Simulation summary

crystal  space group  system  functional  remark  result  measured
Pb₂SeTe  R3̄m  +0.5% biaxial strain parallel to (0001)  DFT (PBE)  -  lattice parameter a 4.533 Å; cell length c 21.99 Å; crystallographic density Dx 7.908 g/cm³; avg. NN distance rNN 3.162 Å; shortest Se–neighbor distance in the first coordination shell 3.129 Å; longest Se–X distance (X = first-shell neighbor) 3.129 Å  -
wurtzite indium(III) antimonide  P6₃mc  -  r2SCAN+D3(BJ)  -  elastic tensor component C33 93.46 GPa; elastic tensor component C44 17.83 GPa; VRH Poisson's ratio 0.282; Vickers hardness predicted by an empirical model 3.384 GPa; polycrystalline longitudinal sound velocity 3.610 km/s; transverse acoustic velocity vT in polycrystalline form 1.988 km/s  InSb (F-43m): Poisson's ratio 0.298 (isotropic average of measured elastic constants), longitudinal speed of sound 3.4 km/s, transverse speed of sound 1.91 km/s (293 K); InSb (sphalerite, F-43m): Knoop hardness 2.2 GPa (25 g load)
zinc-blende CdS  F-43m  -  PBE+D3(BJ)  -  mean atomic volume 25 Å³/atom  volume 24.81 Å³/atom (diffraction)
L11 NiCu  R-3m  -  DFT (PBEsol)  -  mean atomic volume 11 Å³/atom  -
YNbO4  I-4m2  -  revTPSS  doubtful: it includes the strain energy of another functional's geometry  ΔHf -2.9 eV/atom  -
Cd2Zn2S3Se  P3m1  -  AM05+U  -  hole effective mass (harmonic mean over directions) 0.397 mₑ  -
CuAu-ordered silver indium diselenide  -  -  MACE-MPA-0+D3(BJ) (machine-learned potential)  -  incompressibility 47 GPa  AgInSe2 (chalcopyrite, I-42d): bulk modulus 42 GPa
BiAs5Se2Te7  -  sheet  r2SCAN meta-GGA  -  calculated bandgap 0.6 eV  -
NbWMo2Se8  P-6m2  -  rVV10  -  electronic density of states near the Fermi level (within about 0.4 eV) 0.226 states/eV per atom  -
In₄Ga₂PNAs₄  C222  -  SevenNet-0 (machine-learned potential)  -  mean atomic volume 25 Å³/atom  -
Ca₂AuAs  Fm3̄m  -3% biaxial strain parallel to (110)  DFT (PBE)  without LO-TO splitting  highest optical phonon frequency at Γ 211 1/cm  -
YSc2GaN4  Cm  at 12 GPa  DFT (PBE)  -  calculated bandgap 0.5 eV  -
germanium(IV) sulfide  Pa3̄  -  PBE+D3(BJ)  -  electronic density of states near the Fermi level (within about 0.4 eV) 0.410 states/eV per atom; Voigt–Reuss–Hill shear modulus 22.61 GPa; polycrystalline Young's modulus (Hill) 62.39 GPa; energy relative to the I4̄2d phase 308.9 meV per atom  GeS2 (amorphous): shear modulus 8.9 GPa, Young's modulus 20 GPa
AgInBi  Imm2  uniaxial [010] strain of -1%  r2SCAN meta-GGA  -  lattice parameter a 3.212 Å; lattice parameter b 4.322 Å; cell length c 10.83 Å; crystallographic density Dx 9.537 g/cm³; avg. NN distance rNN 3.116 Å; shortest Bi–neighbor distance in the first coordination shell 3.212 Å  -
CSi₆  R3m  -  DFT (PBE)  -  mean atomic volume 17 Å³/atom  -
LuInGa2O6  Cm  -  DFT (PBE)  -  mean atomic volume 12 Å³/atom  -